Calculated properties

Compound & Space group & System & Theory & Remark & Result & measured \\
\hline
SnZn$_{6}$O$_{7}$ & Imm2, no. 44 & - & GGA-PBE & - & density 5.576 g/cm³; mean distance to the nearest neighbour 2.028 Å; lattice constant a 3.308 Å; lattice constant b 23.82 Å; lattice constant c 4.708 Å; mean distance from the Sn site to its 4 nearest neighbours 2.305 Å & - \\
monoclinic Sr2RuSnO6 & No. 12 & - & r²SCAN+rVV10 & - & density of states within about 0.2 eV of the Fermi level 0.427 states/eV per atom; spin polarisation near the Fermi level -99.99 %; largest spin moment on one atom 1.491 μB & - \\
Be3Al & P-6m2 & - & GGA-PBEsol & - & density of states within about 0.2 eV of the Fermi level 0.315 states/eV per atom; mean Fermi velocity 8.250 10⁵ m/s & - \\
HfSnO$_{4}$ & Pmc2$_{1}$, no. 26 & at the lattice parameters of HfTiO$_{4}$ & DFT-LDA & - & calculated smallest direct gap 2.669 eV & - \\
ThCr2Si2-type BaRu$_{2}$As$_{2}$ & - & ε$_{biax}$ = -2.25% in the (001) plane, all other strains zero & GGA-PBEsol & - & density of states within about 0.2 eV of the Fermi level 0.407 states/eV per atom & - \\
PbAs$_{2}$O$_{6}$ & P$\bar{3}$1m, no. 162 & - & GW (G0W0 from PBE) & - & calculated band gap 4.19 eV & - \\
CaCdCo$_{4}$O$_{8}$ & F$\bar{4}$3m, no. 216 & at 10 gigapascals & GGA-PBE & - & lattice constant a 8.314 Å; density 5.966 g/cm³; mean distance to the nearest neighbour 1.942 Å; shortest distance from Cd to its first shell of neighbours 2.102 Å; longest distance from Cd to its first shell of neighbours 2.102 Å; change in volume -4.951 % & - \\
Hf$_{3}$NbO$_{8}$ & Pmm2, no. 25 & - & GGA-PBE & - & formation energy -3.20 eV/atom & - \\
hcp Cu & P6$_{3}$/mmc, no. 194 & at 4.5 gigapascals & AM05 & - & calculated band gap 0.00 eV & Cu (Fm-3m) at ambient pressure: band gap = 0 eV (a metal, no gap) \\
h-BN & P63/mmc & - & DFT-LDA & doubtful & hole mass (harmonic mean over directions) 0.900 m_e & - \\
B$_{4}$P$_{3}$N & P$\bar{4}$3m, no. 215 & - & DFT-LDA & - & hole mass (harmonic mean over directions) 0.272 m_e; shear modulus (Hill average) 194.2 GPa; Young's modulus (Hill average) 440.1 GPa; elastic constant C11 412.7 GPa; elastic constant C12 93.58 GPa & - \\
spinel Lu$_{2}$CdS$_{4}$ & - & ε$_{biax}$ = -1.6% in the (001) plane & GGA-PBE & - & volume 24.2 Å³/atom & unstrained Lu2CdS4 (Fd-3m): volume = 23.41 Å³/atom (diffraction) \\
ordered PbS$_{0.75}$Se$_{0.25}$ & Imma, no. 74 & - & GGA-PBEsol & - & calculated band gap 0.17 eV & - \\
Li$_{4}$NBr & P$\bar{4}$3m, no. 215 & - & revPBE & doubtful: the cell is unstable against strain in DFT & elastic constant C11 13.34 GPa; elastic constant C12 17.33 GPa; elastic constant C44 8.39 GPa & - \\
BeCd$_{3}$S$_{2}$Se$_{2}$ & P3m1, no. 156 & ε$_{biax}$ = +1% in the (11$\bar{2}$0) plane, all other strains zero & PET-OMAD-S (machine-learned potential) & - & energy relative to the unstrained cell 2.027 meV/atom; mean in-plane stress, positive in tension 1.359 GPa & - \\
FePdCo$_{2}$ & I4/mmm, no. 139 & - & DFT-LDA & - & net magnetic moment 1.57 μB/atom & - \\